Calculations on NdPt2Zn9 in I41/amd with DFT (r2SCAN) (remark: 4f levels left out) yield a calculated electronic band gap of 0.0 eV.
Calculations on TeS2 in R-3m with optB86b-vdW yield a calculated direct band gap of 0.40 eV and a calculated E_g (with SOC) of 0.24 eV.
With DFT (r2SCAN), we obtain for Tl2Pt5S6 in P21/c an elastic shear modulus of 23 GPa and a Young's modulus of 63 GPa.
Calculations on Ca2Co2I in P63/mmc with DFT (r2SCAN) yield an atomic volume of 24 Å³ per atom.
With DFT (r2SCAN), we obtain for the (010) facet of Y2ThCo in Pnma (slab: large) a meta-GGA (r2SCAN) adsorption energy for *O of -3.73 eV.
Calculations on Ge23O44(PO4) in C2 with r2SCANh yield an atomic volume of 14 Å³ per atom.
Calculations on Ni7PdSi8 in P-1 with DFT (r2SCAN) yield a mass per unit volume of 6.27 g/cm3, an energy relative to the most stable decomposition products of 21 meV/atom, a cohesion energy of 5.09 eV atom⁻¹ and an electronic density of states at the Fermi level N(E_F) of 0.27 per eV per atom.
With r2SCAN+rVV10, we obtain for La2Mg2Sb3 in C2/m (remark: the magnetic order is undecided) a largest atomic magnetic moment of 0.08 μ_B, a saturation magnetisation μ_0M_s of 0.02 T, a spin polarization ratio at the Fermi energy (absolute value) of 2 % and an energy of the lowest non-ferromagnetic order relative to the ferromagnetic state of 1 meV per magnetic atom.
Calculations on 2H delafossite AgAlO2 with DFT (r2SCAN) yield a formation energy from the elements of -2.2 eV atom⁻¹.
With DFT (r2SCAN), we obtain for LiAg2Sn in P63/mmc a formation energy from the elements of -0.2 eV atom⁻¹.
Calculations on X2-Sc2SiO5 in C2/c with DFT (r2SCAN) yield a formation energy from the elements of -3.6 eV atom⁻¹.
Calculations on Zr3AuN in Cmcm with DFT (r2SCAN) yield a mass per unit volume of 9.17 g/cm3, an energy relative to the most stable decomposition products of -70 meV/atom, a cohesion energy of 6.21 eV atom⁻¹ and an electronic density of states at the Fermi level N(E_F) of 0.63 per eV per atom.
Calculations on CuCdAlTe3 in Cm with r2SCAN+rVV10 (remark: no self-trapped carrier was found) yield a self-trapping energy for holes of 0.00 eV.
With hybrid DFT (HSE06), we obtain for CuGaSeS in I212121 a calculated direct band gap of 1.74 eV and a calculated E_g (with SOC) of 1.71 eV. Measurements on CuGaSeS (I-42d) find an optical gap of 1.92 eV (absorption) and a band gap of 2.08 eV (experimental value quoted from Samanta).
With r2SCAN+D4, we obtain for As2TeSe6 in C2/m an incompressibility of 36 GPa.
With DFT (r2SCAN), we obtain for Ta3O8 in Pmma a Wulff shape elongation of 1.22, a particle flatness (Wulff model) of 1.06, a fraction of the Wulff shape covered by the predominant {hkl} family of 50 %, an area-averaged γ of the equilibrium crystal shape (ECS) of 0.724 J/m^2, a 5 nm particle formation energy of -2.777 eV atom⁻¹ and an ECS sphericity of 0.87.
Calculations on the (110) surface of BaTi2O5 in C2 with DFT (r2SCAN) yield a surface energy γ of 0.9 J/m^2.
With r2SCAN+rVV10, we obtain for the (10-1) facet of NbPd2Te3 in P21/m a workfunction of 4.9 eV.
Calculations on the (11-20) facet of V6MnGa in R-3m with DFT (r2SCAN) yield a workfunction of 4.6 eV.
Calculations on Sc8TiSi7O28 in Cm (without spin polarization) with r2SCAN0 yield a formation energy from the elements of -3.5 eV atom⁻¹.
With r2SCAN0, we obtain for Hf7RuO16 in R-3m a formation energy from the elements of -3.4 eV atom⁻¹.
Calculations on CaTb2Se4 in P2/m with G0W0 from r2SCAN (remark: 4f levels left out) yield a quasi-particle gap from single-shot GW of 2.55 eV.
Calculations on AgAsS in Pnma with DFT (r2SCAN) yield a mass per unit volume of 5.08 g/cm3, an energy relative to the most stable decomposition products of 17 meV/atom and a cohesion energy of 3.02 eV atom⁻¹.
With DFT (r2SCAN), we obtain for neutral V_N in Y4N2Te2S in C2/m (N-rich limit) a defect formation energy of 3.5 eV.